First-principles data

tetragonal Mg5Sc3 (space group I4/mmm) / hybrid DFT (HSE06) / computed band gap: 0.0 eV
Mg2Ga (space group P31c) / AM05 / density of states within about 0.4 eV of the Fermi level: 0.336 states/eV per atom
Ta4Mo, (001) thin film, slab thickness ca. 8 Å, Miller indices {100} in the underlying cubic lattice, Zr substitution at the outermost Ta positions / DFT-PBEsol / mean distance to the nearest neighbour: 2.832 Å / height between the outermost atoms: 6.779 Å / distance from a replaced site to the nearest atom of the rest of the film: 2.927 Å
In2GaBSb4 (space group Pmm2), Pb substituting for In, 1 in 8 / r2SCAN+SOC / density of states within about 0.4 eV of the Fermi level: 0.166 states/eV per atom
tetragonal BaCuBi (space group I41md), (1 1 0) surface, film 8.3 angstroms in thickness / DFT (r2SCAN) / surface energy: 0.5 J/m²
16H polytype of CdI2 (space group P63mc), ultrathin sheet, 2 ML / HLE16 / electron affinity: 4.8 eV
triclinic CuTa2O6 (space group P-1), (0 0 1) surface, film 17.8 angstroms in thickness / DFT-PBEsol (remark: not the ground state) / magnetic moment: 0.1 μB per atom
orthorhombic Y2IrNiAl (space group Imm2), (1 0 0) surface, film 4.1 angstroms in thickness / DFT (r2SCAN) / surface energy: 1.4 J/m²
Sn2Te2Se (space group R-3m), sheet, 1 layer / DFT (r2SCAN) (remark: doubtful: it includes the strain energy of another functional's geometry) / formation energy: -0.3 eV per atom
trigonal Ti3Pd4In2 (space group P-3m1), (10-10) surface, film 3.8 angstroms in thickness / hybrid DFT (HSE06) / computed band gap: 0.0 eV
Ta2Mo2Si2BC5 (space group Cm), close pair / DFT (r2SCAN) (remark: doubtful: the cells may differ in a second way, such as a distortion that only some of them made, so their differences needn't come from the stated change) / interaction energy of the pair (negative for attraction): -5.715 eV
orthorhombic Sr2PtCu3Ge4 (space group C222), Bi(Ge) center (site 3 of 3), 1-in-12 replacement / DFT (r2SCAN) (remark: doubtful) / substitution energy: 0.3 eV
hexagonal Sc2SnN (space group P63/mmc) / DFT-PBEsol / lowest optical phonon at the zone centre (negative if imaginary): 64.06 cm⁻¹
monoclinic Hf2Ta6SiGe3 (space group C2) / SevenNet-0 (machine-learned potential) / shear modulus (Hill average): 49.99 GPa / Young's modulus (Hill average): 137.9 GPa / highest zone-centre vibration of the computed cell: 318.3 cm⁻¹ / energy of mixing from HfTa3Si2 and HfTa3Ge2 in the Fmm2 structure: 3.079 meV/atom / Poisson's ratio (Hill average): 0.379 / longitudinal speed of sound in a polycrystal: 4.385 km/s
tetragonal Sr5O4 (space group I4/m), (0 0 1) surface, film 10.4 angstroms in thickness / DFT-PBEsol / electron affinity: 1.9 eV
tetragonal BaLa2PdO5 (space group P4/mbm), In(Pd) center, 1-in-4 replacement / DFT-PBEsol / net spin moment of the cell: 0.926 μB / largest spin moment on one atom: 0.217 μB
cubic Mg4HfZr3Rh4Ga4 (space group P-43m) / MS0 / formation energy: -0.6 eV per atom
Sr6SeTe5 (space group C2/m), (010) surface, 6.9 Å film / hybrid DFT (HSE06) / surface energy: 0.6 J/m²
tetragonal Ag2HgO4 (space group I41/a), Cd(Ag) center, 1-in-8 replacement / hybrid DFT (HSE06) / lattice constant a: 6.071 Å / lattice constant c: 9.853 Å / mean distance from the doped site to its 4 nearest neighbours: 2.135 Å / change in volume per atom: 1.262 %
tetragonal Mg3Sc4Cu (space group P4/mmm), Cd(Mg) center (13-fold site), 1-in-12 replacement / DFT (LDA) (remark: doubtful: it includes the strain energy of another functional's geometry) / substitution energy: -0.7 eV
tetragonal Sc2Au3Ag (space group P4mm), (1 1 0) surface, film 5.0 angstroms in thickness / DFT (r2SCAN) / mean distance to the nearest neighbour: 2.795 Å / distance between the film's outermost nuclei: 2.527 Å / shortest distance between two atoms: 2.773 Å
cubic YbTl3 (space group Pm-3m) / r2SCAN+rVV10 / formation energy: -0.4 eV per atom; vs measured: formation enthalpy = -26.21 kcal/mol (AuCu3 type, 298 K, DTA)
hexagonal Ti3Ni3Ge2Si (space group P-62m) / hybrid DFT (HSE06) (remark: doubtful: it includes the strain energy of another functional's geometry) / formation energy: -0.7 eV per atom
monoclinic In3Ga2AsSb4 (space group Cm), (0 1 0) surface, film 4.4 angstroms in thickness / DFT (r2SCAN) / electron affinity: 3.7 eV
CuZnBi, Sn substituting for Bi in a sheet, 1 in 8 / MS-PBEl (remark: doubtful: it includes the strain energy of another functional's geometry) / substitution energy: 0.2 eV
orthorhombic Cs2Li3GaO4 (space group Ibam), Na(Li) center (site 2 of 2), 1-in-12 replacement / r2SCAN+rVV10 / substitution energy: 1.1 eV
rhombohedral LiSc2TaO6 (space group R3), neutral Va(O) center (4-fold site), 70-atom cell, μ_i = μ_i(pure element) / DFT (r2SCAN) / formation energy: 6.6 eV
tetragonal ZrOS (space group P4/nmm) / r2SCAN+D3(BJ) / volume: 14 Å³ per atom; vs measured: ZrOS (P213): volume = 15.40 Å³/atom (diffraction)
PbFCl-type LaSF / DFT (r2SCAN) / computed band gap: 1.9 eV; vs measured: optical gap = 3.0 eV (tetragonal, PbFCl type, diffuse reflectance)
monoclinic HfSbTe4 (space group C2/m), ultrathin sheet, 1 layer thick / vdW-DF3-opt2 (remark: doubtful: it includes the strain energy of another functional's geometry) / formation energy: -0.3 eV per atom
rhombohedral Cd3ZnS3Te (space group R3m), Se(Te) center, 1-in-4 replacement / WC (remark: doubtful: it includes the strain energy of another functional's geometry) / substitution energy: -0.7 eV
monoclinic CoPS (space group P21/c), (1 1 0) surface, film 11.3 angstroms in thickness / DFT-PBEsol / work function: 4.8 eV